HSE06+D3 predicts that gamma-GaSe (R3m, no. 160) (+0.8% uniaxial strain parallel to [1-100]) has a computed direct gap Eg,dir of 1.825 eV, a strain energy Es of 0.351 meV per atom and a uniaxial stress (tension positive) of 0.775 GPa. Experimentally, unstrained GaSe (R3m) has a band gap of 2.0 eV. v2-sregTM predicts that CoNi2Cu2 (P-3m1, no. 164) has a N(E) within ~0.2 eV of EF of 0.867 states/eV per atom, a spin polarization near EF of -62.04 % and a maximum spin magnetic moment on a single atom of 1.762 μ_B. optPBE-vdW gives NiAg4 (Immm, no. 71) a N(E) within ~0.2 eV of EF of 0.536 states/eV per atom. LDA predicts that an atomically thin sheet of ordered GeSe0.5Te0.5 (ε_biax = -0.75% in plane) (remark: doubtful) has a valence band maximum below the vacuum level of 4.22 eV. Stillinger-Weber (force field) gives ordered Hg0.25Zn0.75Se0.75Te0.25 (P3m1, no. 156) a bulk modulus B of 67 GPa. HSE06 predicts that RhCo3Ni2Ga6 (I4/mmm, no. 139) (+3% isotropic strain within the (110) plane) has a magnetization M of 0.36 Bohr magnetons per atom. PBEsol predicts that Cs2CaZn2S4 (C2/m, no. 12) (-1% uniaxial strain parallel to [010]) (remark: doubtful) has a harmonic mean of the directional hole effective masses of 0.747 m_e. PBEsol gives Sc3Zr3MnSb2 (P-62m, no. 189) (at 1 GPa) a (V − V0)/V0 of -1.155 %. PBEsol gives PbGe4O9 (C2, no. 5) (+2.4% uniaxial strain parallel to [100]) a strain energy Es of 2.693 meV per atom and a uniaxial stress (tension positive) of 2.866 GPa. PBEsol gives CrMoCN (P3m1, no. 156) (-2% isotropic strain within the (0001) plane) a volume of 8.8 A^3/atom. PBEsol gives ZrPtSn2S8 (C2/m, no. 12) a conduction-band effective mass of 0.39 m_e. HSE06 predicts that RbFeCl3 (Pm-3m, no. 221) (+0.75% uniaxial strain parallel to [001]) (remark: doubtful) has a computed Eg of 3.40 eV.